[r2SCAN] Rh2FeGe (I4/mmm): volume per atom = 13.5 Å³/atom
[r2SCANh] K2PtAs2 (Cmcm): volume per atom = 28.2 Å³/atom
[HSEsol] MgCdSeS (P3m1): volume per atom = 25.1 Å³/atom
[r2SCAN] CaSeO3 (#4): volume per atom = 16.8 Å³/atom
[r2SCAN+rVV10] Rb2SnAs2Se6 (P-3): volume per atom = 30.3 Å³/atom
[r2SCAN+rVV10] BaIr2In3 intermetallic (#191): volume per atom = 23.2 Å³/atom
[r2SCAN] Nb3Ge (P42/n), no spin: volume per atom = 17.5 Å³/atom; vs measured: Nb3Ge (Pm-3n): volume 17.25 Å³/atom (diffraction)
[r2SCAN+rVV10] CdZn4Se4S (Imm2): volume per atom = 22.9 Å³/atom
[HSE06] Cu2CdGeTe3S (#8): volume per atom = 26.5 Å³/atom
[r2SCAN] FeNiSb4 (P21/c): volume per atom = 20.9 Å³/atom
[r2SCAN] Ca3Ga5 intermetallic (#63): volume per atom = 22.1 Å³/atom
[r2SCAN] KPaO3 (Pm-3m): volume per atom = 16.5 Å³/atom
[r2SCAN+rVV10] MgCd2S3 (Imm2): volume per atom = 24.1 Å³/atom
[r2SCAN] K2SrCd2O4 (potassium strontium cadmium oxide) (#12): volume per atom = 18.7 Å³/atom
[HSE06] MnSb4O12 (#1): volume per atom = 11.8 Å³/atom
[r2SCAN+rVV10] ZnTe (zinc telluride) (#216): volume per atom = 28.1 Å³/atom; vs measured: volume 28.08 Å³/atom (diffraction)
[PBEsol] CaTi2O4 (calcium titanium oxide) (#63): volume per atom = 10.5 Å³/atom; vs measured: volume 10.87 Å³/atom (diffraction)
[HSE06] zircon-type PrCrO4: volume per atom = 14.6 Å³/atom; vs measured: volume 14.45 Å³/atom (diffraction)
[PBEsol] Zr6CoAl2 intermetallic (#189): volume per atom = 19.5 Å³/atom
[r2SCAN+U] MnCrF5 (manganese chromium fluoride) (#15): volume per atom = 12.9 Å³/atom; vs measured: volume 13.26 Å³/atom (diffraction)
[r2SCAN+U] Zn2Fe3CrO8 (zinc iron chromium oxide) (#166): volume per atom = 10.7 Å³/atom
[r2SCAN+rVV10] InSn2Sb (indium tin antimonide) (#122): volume per atom = 35.2 Å³/atom
[r2SCANh] YMoO3 (Pnma): volume per atom = 12.1 Å³/atom
[r2SCAN] PtAg2 (P-3m1): volume per atom = 16.4 Å³/atom
[r2SCAN] LiSi3P3 (#55): volume per atom = 21.9 Å³/atom
[HSE06] Li5TiAs3 (lithium titanium arsenide) (#14): volume per atom = 18.4 Å³/atom
[r2SCAN+rVV10] 1T-CrS2: volume per atom = 17.2 Å³/atom
[r2SCAN] V3AsN (#63): volume per atom = 12.1 Å³/atom
[r2SCAN+rVV10] Mg6Se5S (#12): volume per atom = 19.8 Å³/atom
[r2SCAN+rVV10] AgCdGaTe3 (Cm): volume per atom = 31.7 Å³/atom
[r2SCAN+rVV10] Bi2TiO5 (bismuth titanium oxide) (#36): volume per atom = 15.0 Å³/atom
[r2SCAN+U] Li4Y3VO8 (lithium yttrium vanadium oxide) (#5): volume per atom = 11.6 Å³/atom